{"formula": "tantalum pentoxide", "sg": "C2/m, No. 12", "xc": "mTASK", "calculated direct band gap [eV]": 4.585, "observed": "Ta2O5 (Amm2): band gap = 4.0 eV (powder, diffuse reflectance)"}
{"formula": "Ba2Al4Si3Sn", "sg": "P-4m2", "xc": "PET-MAD-S 1.6 (machine-learned potential)", "Voigt–Reuss–Hill shear modulus [GPa]": 25.18, "Young's modulus (Voigt–Reuss–Hill average) [GPa]": 66.11, "stiffness matrix element C11 [GPa]": 80.89, "stiffness matrix element C12 [GPa]": 48.81, "stiffness matrix element C13 [GPa]": 42.55, "stiffness matrix element C33 [GPa]": 100.7}
{"formula": "Zr-Pd-Au compound ZrPd₂Au", "sg": "I4/mmm, No. 139", "xc": "EAM (force field)", "remark": "without LO-TO splitting", "highest-frequency Γ mode without LO–TO splitting [1/cm]": 196}
{"formula": "strontium trisulfide", "sg": "Pc, No. 7", "xc": "r²SCAN", "average distance from S to the nearest atom [Å]": 2.080}